We ran HSE06 on monoclinic BaSrCu4O6 in C2/m and found that its V/N is 14.2 Å3/atom.
We ran r²SCAN+rVV10 on monoclinic Sr2SeBr2 in C2/m and found that its V/N is 33.9 Å3/atom.
When TaRuFeZn in Imm2 is calculated with r2SCAN (remark: doubtful), the V/N is 13.8 Å3/atom.
When orthorhombic ordered LaAl1.5Ga0.5 in Pmm2 is calculated with r²SCAN+D3(BJ), the V/N is 24.8 Å3/atom.
We ran vdW-DF on trigonal HfSnS2Te2 in P3m1 and found that its V/N is 29.9 Å3/atom.
We ran HSE06 on monoclinic Al6AsPS4 in C2/m and found that its V/N is 17.0 Å3/atom.
We ran HSE06 on tetragonal Zn2GeSiSb4 in I-4 and found that its V/N is 28.1 Å3/atom.
We ran MACE-MPA-0 (machine-learned potential) on orthorhombic TiAg in Pmma and found that its V/N is 17.3 Å3/atom. Experimentally, TiAg (P4/mmm) has a volume of 17.17 Å³/atom (diffraction).
We ran PET-OMAD-S (machine-learned potential) on Pd2Au in C2/c and found that its V/N is 15.4 Å3/atom.
When trigonal Zn3Hg3Se5Te in P3m1 is calculated with PBEsol, the V/N is 26.4 Å3/atom.
We ran r2SCAN on tetragonal MgCo2B2 in I4/mmm and found that its V/N is 9.6 Å3/atom.
When monoclinic NbTa2C3 in C2/m is calculated with PBEsol, the V/N is 11.0 Å3/atom.
When orthorhombic TiIrAl2 in Cmmm is calculated with MS0, the V/N is 14.9 Å3/atom.
When Na2ZnO2 in I4/mmm is calculated with PET-OMat-S (machine-learned potential), the V/N is 14.9 Å3/atom.
When orthorhombic K4Cu3Ag in Pmm2 is calculated with r²SCAN+SOC, the V/N is 32.6 Å3/atom.
When LaAu2Si2 in I4/mmm is calculated with PBEsol, the V/N is 19.0 Å3/atom. Experimentally, it has a volume of 19.15 Å³/atom (diffraction).
We ran HSE06 on orthorhombic VPd3Au2 in Cmmm (remark: not the ground state; doubtful) and found that its V/N is 16.0 Å3/atom.
When orthorhombic Ag2HgPbSe2Te2 in Fmm2 is calculated with LDA, the V/N is 30.0 Å3/atom.
When rhombohedral MgSc2C in R-3m is calculated with HSE06, the V/N is 19.2 Å3/atom.
When orthorhombic Rb2Li2MgZnSe4 in C222 is calculated with MACE-MPA-0 (machine-learned potential), the V/N is 26.5 Å3/atom.
When chalcopyrite CuGaS2 is calculated with PBEsol, the V/N is 18.3 Å3/atom. Experimentally, it has a volume of 18.72 Å³/atom (diffraction).
We ran HISS on Ca3In6BiSb2 in C2/m and found that its V/N is 27.6 Å3/atom.
We ran MACE-MPA-0 (machine-learned potential) on tetragonal Ca3AgIn2 in P4/mmm and found that its V/N is 27.9 Å3/atom.
We ran PET-MAD-S 1.6+D3(BJ) (machine-learned potential) on monoclinic CsClF2 in C2/m and found that its V/N is 27.6 Å3/atom.
We ran PBEsol on tetragonal TaTiN in P4/nmm and found that its V/N is 12.3 Å3/atom.
We ran r²SCAN+SOC on rhombohedral In2NAs in R3m and found that its V/N is 21.5 Å3/atom.
When trigonal Cd4Zn2Se5Te in P3m1 (pressure: 1 GPa) is calculated with HISS+SOC, the V/N is 27.0 Å3/atom.
We ran PBEsol on TiVW2 in F-43m and found that its V/N is 15.0 Å3/atom.
We ran PBEsol on monoclinic ScInAl2N4 in Cm and found that its V/N is 10.2 Å3/atom.
We ran SevenNet-0 (machine-learned potential) on tetragonal BiNbO4 in I41/a and found that its V/N is 13.8 Å3/atom. Experiment gives BiNbO4 (P-1) a volume of 13.55 Å³/atom (diffraction).
We ran LDA on cubic ZrAuIn in F-43m and found that its V/N is 21.5 Å3/atom.
When trigonal Ga2AlP2As in P-3m1 is calculated with r2SCAN, the V/N is 17.3 Å3/atom.